Computed values

* triclinic SnSiGe$_{2}$O$_{8}$ (#2), -0.5% equibiaxial strain in (001): DFT (PBE) hole eff. mass (directional harmonic avg.) 1.392 m_e, total energy per atom referenced to zero strain 0.677 meV atom⁻¹, average in-plane stress (σ$_{xx}$ + σ$_{yy}$)/2 (tensile > 0) -1.923 GPa
* monoclinic GaBNP (#6): DFT (PBE) mean first-shell distance ⟨R⟩ for the Ga site 2.065 angstrom
* La2RuScO6 (I4/m), in the unit cell of La2RuAlO6: DFT (PBEsol) mean NN distance 2.046 angstrom, mean distance d$_{avg}$ of the 6 nearest atoms from the Sc site 1.982 angstrom
* orthorhombic Ag$_{3}$Cu$_{3}$In$_{2}$ (#25), -2% [100] uniaxial strain: DFT (PBEsol) cell parameter a 2.854 angstrom, unit-cell edge length b 8.542 angstrom, length of lattice vector c 5.406 angstrom, density ρ 9.373 g/cm3, mean NN distance 2.647 angstrom, shortest bond length from Ag to its first coordination sphere 2.605 angstrom
* orthorhombic lead zirconate titanate 50/50 (Pb$_{2}$ZrTiO$_{6}$) (#25): revPBE (remark: doubtful) average electron effective mass 1.07 m_e
* VAl2 (P6/mmm): DFT-LDA volume per atom 14.1 Å^3/atom
* rhombohedral Li$_{2}$TaNbO$_{6}$ (#148), -3% equibiaxial strain in (0001): MACE-MPA-0 (machine-learned potential) total energy per atom referenced to zero strain 16.35 meV atom⁻¹, average in-plane stress (σ$_{xx}$ + σ$_{yy}$)/2 (tensile > 0) -8.218 GPa
* orthorhombic AuCd (#62): DFT (PBEsol) density of states within about 0.2 eV of the Fermi energy 0.279 states/eV per atom
* hexagonal Ti$_{2}$PbC (#194): PET-OMAD-S (machine-learned potential) volume per atom 15.2 Å^3/atom
* Sn3N4 (I-43d): DFT-LDA B$_{0}$ 108 GPa [experimental value: Sn3N4 (Fd-3m): bulk modulus 158 GPa (powder, high-pressure X-ray diffraction in argon)]
* tetragonal V$_{2}$Se$_{5}$ (#139): revPBE density of states within about 0.2 eV of the Fermi energy 0.794 states/eV per atom
* monoclinic Hg$_{4}$GeS$_{6}$ (#9), -1.5% equibiaxial strain in (001): HSE06@PBE calculated E$_{g}$ (direct) 1.130 eV